Simulation summary

crystal; symmetry; case; experiment; functional; volume [Å³/atom]
ordered Mg₀.₅Zn₀.₅O; P3m1; -; -; GGA-PBE; 12.3
CdSnSe₂; P4mm; -; -; rev-vdW-DF2; 27.1
GeTe; P6₃mc; -; GeTe (Fm-3m): volume = 26.81 Å³/atom (diffraction); LDA; 32.2
RuFeCTe; Pmn2₁; -; -; GGA-PBEsol; 14.7
Cu₃Fe₃SSe₅; P3m1; (0001) plane strained biaxially by +3%; -; rev-vdW-DF2; 19.8
CdZnTe2; P3m1; -1.6% biaxial strain in the (0001) plane; -; GGA-PBE; 32.1
cubic pyrochlore Pb₂Ta₂O₇; -; at 6 GPa; -; MACE-MPA-0 (machine-learned potential); 13.9
Sc3NiC4; Immm; -; -; PET-OMat-S (machine-learned potential); 11.3
TaMoN₂; P6₃/mmc; (10-10) plane strained biaxially by +0.75%; -; r²SCAN; 10.6
Ge4SSe3; Pm; +0.5% uniaxial strain along [001]; -; LDA; 21.1
Lu₃Mn₆Sb₂; Im-3m; -; -; GGA-PBE; 18.4
Heusler MnCo2Si; Fm-3m; at 5 GPa; MnCo2Si (Fm-3m) at ambient pressure: volume = 11.09 Å³/atom (diffraction); MACE-MPA-0 (machine-learned potential); 10.7
Sr₂WO₅; Pnma; -; -; GGA-PBE; 14.2
CoNi₂Cu; R3m; -1.2% uniaxial strain parallel to [11-20]; -; PET-OMat-S (machine-learned potential); 11.0
Sn₂SiGeSe₈; P-1; at 4 GPa; -; GGA-PBEsol; 22.4
VNbCP; P-6m2; (10-10) plane strained biaxially by -1.6%; -; PET-MAD-S 1.6 (machine-learned potential); 12.2
CaMn₄O₈; R-3m; -; -; GGA-PBEsol; 11.6
Pb₂ZrTiO₆; P4mm; -2% uniaxial strain parallel to [001]; -; GGA-PBE; 14.1
Al2AsP; P-4m2; -1.5% uniaxial strain along [110]; -; MACE-MPA-0 (machine-learned potential); 21.9
ordered Ta₀.₅Nb₀.₅C; P-6m2; -; -; revPBE; 13.3
face-centered cubic Sn; -; -; Sn (I41/amd): volume = 27.06 Å³/atom (298 K, diffraction); PET-MAD-S 1.6 (machine-learned potential); 27.2
B2 MgY; Pm-3m; -; volume = 27.65 Å³/atom (diffraction); GGA-PBEsol; 26.5
PdPtSi₂; Pmn2₁; (001) plane strained biaxially by +2%; -; PET-OMAD-S (machine-learned potential); 15.0
Ir; -; -; volume = 14.15 Å³/atom (diffraction); vdW-DF-C09; 14.2